Computed values

| crystal | space group | case | functional | remark | result | lab value |
|---|---|---|---|---|---|---|
| V$_{2}$Mo$_{4}$Co$_{7}$ | No. 166 | - | DFT (PBE) | - | largest on-site spin moment 0.970 μ_B | - |
| SrGdBi$_{3}$ | No. 52 | - | PBE+U | - | largest on-site spin moment 6.940 μ_B | - |
| BiMn2ScO6 | R3 | -0.8% biaxial strain in the (0001) plane | HSE06 hybrid DFT | - | largest on-site spin moment 4.338 μ_B | - |
| Hg2VO4 | Fd-3m | - | r2SCAN meta-GGA | - | largest on-site spin moment 0.000 μ_B | - |
| yttrium orthochromite | No. 62 | ε$_{biax}$ = -1% in the (001) plane | DFT (PBE) | not the ground state | largest on-site spin moment 2.753 μ_B; total energy per atom referenced to zero strain 2.404 meV per atom; mean in-plane normal stress in the tension-positive convention -3.258 GPa | YCrO3 (Pnma): ordered moment 2.45 μB (for Cr, at 12 K, by neutron diffraction, on a powder) |
| Co$_{5}$Zn$_{3}$Ge$_{2}$ | No. 63 | - | DFT (PBE) | - | largest on-site spin moment 1.010 μ_B | - |
| Ti$_{2}$V$_{2}$Pt$_{4}$Al$_{7}$ | No. 139 | - | DFT (PBE) | - | largest on-site spin moment 1.650 μ_B | - |
| MnFeP$_{2}$S$_{6}$ | - | sheet | HSE06 hybrid DFT | - | largest on-site spin moment 4.396 μ_B | - |
| CsFeZrO4 | Imm2 | - | r2SCAN meta-GGA | - | largest on-site spin moment 3.960 μ_B | - |
| V2GeO4F2 | Pnma | - | DFT (PBEsol) | - | largest on-site spin moment 1.458 μ_B | - |
| FeGeO3 | C2/c | - | HSE03 | - | largest on-site spin moment 3.462 μ_B | - |
| Rb$_{2}$FeSi$_{2}$O$_{6}$ | No. 20 | - | PBE+U | - | largest on-site spin moment 3.710 μ_B | - |
| LiNd$_{2}$AgSb$_{4}$ | No. 115 | - | DFT (PBE) | - | largest on-site spin moment 3.008 μ_B | - |
| Cs2MnS2 | Ibam | +1.5% uniaxial strain along [001], other dimensions held | DFT (PBEsol) | - | largest on-site spin moment 4.165 μ_B; total energy per atom referenced to zero strain 1.006 meV per atom; longitudinal stress in uniaxial tension (+) or compression (−) 0.746 GPa | - |
| MgZnCo$_{2}$F$_{10}$ | No. 5 | - | PBE0 | - | largest on-site spin moment 3.131 μ_B | - |
| RuCoSi$_{2}$ | No. 4 | - | DFT (PBE) | - | largest on-site spin moment 0.682 μ_B | - |
| nickelous iodide | - | sheet | DFT (PBEsol) | - | largest on-site spin moment 1.255 μ_B | - |
| rutile-type iron difluoride | - | - | r²SCAN+rVV10 | - | largest on-site spin moment 3.391 μ_B | ordered moment 4 μB (for Fe, 23 K) |
| Nb$_{6}$Ni$_{16}$Si$_{7}$ | No. 225 | - | DFT (PBE) | - | largest on-site spin moment 0.000 μ_B | - |
| CuH$_{4}$VO$_{4}$ | No. 2 | - | rVV10 | doubtful | largest on-site spin moment 1.496 μ_B | - |
| manganese gallium nitride | No. 221 | - | HSE06 hybrid DFT | - | largest on-site spin moment 3.174 μ_B | ordered moment 2.34 μB (cubic, for Mn, 4.2 K) |
| Ba$_{3}$Nb$_{2}$CrO$_{9}$ | No. 164 | - | PBE+U | - | largest on-site spin moment 2.790 μ_B | - |
| Mn$_{6}$WO$_{12}$ | No. 148 | - | r2SCAN meta-GGA | - | largest on-site spin moment 3.850 μ_B | - |
| cobalt orthotellurate | No. 146 | - | r2SCAN meta-GGA | not the ground state | largest on-site spin moment 2.537 μ_B | ordered moment 2.87 μB (for Co, 1.5 K, neutron powder diffraction) |
| MnVO$_{2}$F$_{4}$ | No. 144 | - | PBE+U | - | largest on-site spin moment 3.820 μ_B | - |
| Cd4Fe6MoO16 | C2 | - | r2SCAN meta-GGA | - | largest on-site spin moment 4.000 μ_B | - |
| K6FeO4 | P63mc | - | r2SCAN meta-GGA | - | largest on-site spin moment 3.900 μ_B | - |
| vanadium(IV) sulfide | - | sheet, +1% equibiaxial in-plane strain | DFT (PBE) | - | largest on-site spin moment 0.919 μ_B; total energy per atom referenced to zero strain 2.068 meV per atom; mean normal membrane stress (tension positive) 1.266 N/m | - |
| BaMnC$_{2}$O$_{6}$ | No. 167 | - | r2SCAN meta-GGA | - | largest on-site spin moment 4.590 μ_B | - |
| Hf$_{2}$TiVO$_{8}$ | No. 8 | ε$_{biax}$ = +2% in the (100) plane | DFT (PBE) | - | largest on-site spin moment 1.051 μ_B | - |
| Mg$_{2}$Ni$_{9}$O$_{13}$ | No. 12 | - | r2SCAN meta-GGA | - | largest on-site spin moment 1.530 μ_B | - |
| FeSnF$_{4}$ | No. 65 | lattice parameters set to FeCoF$_{4}$ values | revPBE | - | largest on-site spin moment 3.578 μ_B | - |